PtAuAl (Cmmm), 1 + 1 superlattice / GGA-PBEsol / cell volume per atom 15.3 Å³ per atom
YSiGe (P6/mmm), superlattice with 1/1 periodicity / r2SCAN+D3(BJ)+SOC / cell volume per atom 20.0 Å³ per atom
Zr2Sn2S4Se3Te (P3m1), 2 + 2 superlattice / HSE06+D3(BJ) / DOS within ~0.4 eV of EF 0.139 states/eV per atom
scheelite-type BaMoO4 (I41/a) / r²SCAN (remark: doubtful) / electron band mass 2.51 m₀
Si2Ge2N4SO (Cm), 2 + 2 superlattice / SevenNet-l3i5 (machine-learned potential) / cell volume per atom 13.7 Å³ per atom
CaFeRuNi3 (P6/mmm), superlattice with 1/1 periodicity / OFR2 (remark: doubtful: it includes the strain energy of another functional's geometry) / formation energy per atom 0.07 eV/atom
wurtzite cadmium sulfide (P63mc) / r²SCAN / cell volume per atom 25.5 Å³ per atom [lab value: volume = 25.12 Å³/atom (diffraction)]
SrGeN (P4/nmm) / LDA / cell volume per atom 17.6 Å³ per atom